Computed values

Task: estimate the r²SCAN result for Au3ScBr6 [P312].
Answer: ε_s 6.5

Measurements on LiBaF3 (Pm-3m) find a static permittivity of 11.71 (cubic).
Task: estimate the r²SCAN result for cubic perovskite barium lithium fluoride.
Answer: ε_s 13.0

Task: estimate the r²SCAN result for AcBiO2Se [I4mm].
Answer: ε_s 49.4

Task: estimate the r²SCAN result for BaCuCl [P4/nmm].
Answer: ε_s 14.3

Task: estimate the r²SCAN result for CsNb(PO4)2 [C2/m].
Answer: ε_s 9.9

Q: What does r²SCAN give for anatase-type tantalum oxide nitride?
A: The ε_s is 31.8.

Task: estimate the r²SCAN result for LiCuO2 [C2/m].
Answer: ε_s 13.5

Experimentally, Ta2O5 (phase not stated) has a static permittivity of 26 (approximate).
Task: estimate the r²SCAN result for B-ditantalum pentoxide.
Answer: ε_s 32.2

Task: estimate the r²SCAN result for orthorhombic perovskite sodium trifluorozincate.
Answer: ε_s 9.1

Q: What does r²SCAN give for potassium tetrathioantimonate (K3SbS4) [Cmc21]?
A: The ε_s is 7.3.

Task: estimate the r2SCAN+D4 result for ScZr2O5Br [P21/c].
Answer: ε_s 18.9

Task: estimate the r²SCAN result for Si2O(PO4)2 [I4/m].
Answer: ε_s 4.6

Task: estimate the r2SCAN+rVV10 result for dimercury(I) monofluorophosphate (Hg2PO3F) [Cm].
Answer: ε_s 8.0

Measurements on ZnV2O6 (C2/m) find a static permittivity of 14.6 (polycrystal, microwave dielectric measurement).
Task: estimate the GGA-PBEsol result for brannerite-type zinc metavanadate [C2/m].
Answer: ε_s 22.2

Q: What does r²SCAN give for PtSe [P42/mmc]?
A: The ε_s is 16.1.

Q: What does r²SCAN give for holmium orthoniobate (HoNbO4) [C2/c]?
A: The ε_s is 19.4.